First-principles data

At the HSE06@PBE level, HfZrSn₂S₈ (C2/m) (under uniaxial strain of +1% in the [010] direction, other dimensions fixed) shows a theoretical smallest direct gap of 1.127 eV. At the r²SCAN level, cadmium silicon phosphide (I4̄2d) (at the lattice parameters of CdSiAs₂) shows a theoretical smallest direct gap of 1.522 eV. In the lab, unstrained CdSiP2 (I-42d) shows a smallest direct gap of 2.71 eV (300 K, reflectance spectra). At the GW (G0W0 from PBE) level, TiO2 (P42/nmc) (on the lattice of ZrO2) shows a theoretical smallest direct gap of 3.096 eV. When unstrained TiO2 (anatase, I41/amd) is measured, the smallest direct gap is 3.5 eV. According to PBEsol, calcite-type GaBO3 (R-3c) (-1.5% uniaxial strain along [1-100], other dimensions held) has a theoretical smallest direct gap of 4.337 eV. According to GLLB-SC, MgZnSeTe (P3m1) has a theoretical smallest direct gap of 2.906 eV. At the TASK level, NaBiSe₂ (R3̄m) shows a theoretical smallest direct gap of 2.278 eV. At the PBE level, SnSiO₄ (Cmmm) ((100)-plane biaxial strain: -0.8%) shows a theoretical smallest direct gap of 1.907 eV. According to GW (G0W0 from PBE), NaSi₂N₃ (Cmc2₁) (under uniaxial strain of -2.4% in the [010] direction, other dimensions fixed) has a theoretical smallest direct gap of 6.357 eV. According to HSE06, SnZnO₂ (Pm) (at p = 4 GPa) (remark: doubtful: the step to a band edge, which was taken from another method's bands, may not hold here) has a theoretical smallest direct gap of 0.885 eV. At the PBEsol level, Sn₄S₅Se₃ (Cm) (uniaxially strained by -2.4% along [010]) shows a theoretical smallest direct gap of 0.365 eV. Experimentally, unstrained SnS1.25Se0.75 (alloy, P-3m1) has an optical gap of 1.71 eV (300 K, piezoreflectance). According to r2SCAN+rVV10, Mo₂SeTe₃ (Imm2) has a theoretical smallest direct gap of 0.923 eV. At the r2SCAN+rVV10 level, Ru₄CSi₃ (R3) (remark: doubtful: the gap is so narrow that the bands may be crossed or inverted) shows a theoretical smallest direct gap of 0.180 eV. At the GW (G0W0 from PBE) level, ScNaF4 (R-3m) (+2.4% uniaxial strain along [0001]) shows a theoretical smallest direct gap of 10.60 eV. At the HSE06 level, CdHgSSe (Pmm2) shows a theoretical smallest direct gap of 0.853 eV. According to GW (G0W0 from LDA), fluorite-type barium chloride has a theoretical smallest direct gap of 8.007 eV. At the PBE level, WMoSSe₃ (Cm) (shear strain of +1.8% between the [010] and [100] directions) (remark: doubtful: the k-points may have missed a band edge, or a crossing of bands) shows a theoretical smallest direct gap of 1.270 eV. According to HSE06@PBE, CdZn₃Se₄ (Cm) (at p = 12 GPa) has a theoretical smallest direct gap of 2.381 eV. In experiments on CdZn3Se4 (alloy, F-43m), the band gap is 2.46 eV (film, 15 K, photoluminescence). At the WC level, an atomically thin sheet of WMoSe₄ (at the lattice parameters of WMoS₄) shows a theoretical smallest direct gap of 1.411 eV. At the HSE06@PBE level, Cs₂PbSnI₆ (Pmc2₁) ((001)-plane biaxial strain: -0.75%) shows a theoretical smallest direct gap of 2.771 eV. In the lab, Cs2PbSnI6 (alloy, Pnma) shows a band gap of 1.35 eV (film, optical absorption onset). According to PBEsol, Mg₂Pb₃S₄Se (Imm2) (+3% biaxial strain parallel to (001), zero out-of-plane strain) has a theoretical smallest direct gap of 1.116 eV. At the PBEsol level, 3C-SiC (F-43m) (at 4 GPa) shows a theoretical smallest direct gap of 4.462 eV. When SiC (cubic, F-43m) at ambient pressure is measured, the smallest direct gap is 6.0 eV (300 K). At the PBE+D3(BJ) level, In₂SeS (P6̄m2) shows a theoretical smallest direct gap of 0.450 eV. At the PBEsol level, PbCd₅S₂Se₄ (Cm) (under uniaxial strain of +1.5% in the [010] direction, other dimensions fixed) shows a theoretical smallest direct gap of 1.310 eV. According to r²SCAN, GaInO3 (R3c) (+3% biaxial strain in the (0001) plane) has a theoretical smallest direct gap of 1.717 eV. In the lab, unstrained GaInO3 (β-Ga2O3 type, C2/m) shows a band gap of 3.3 eV (approximate).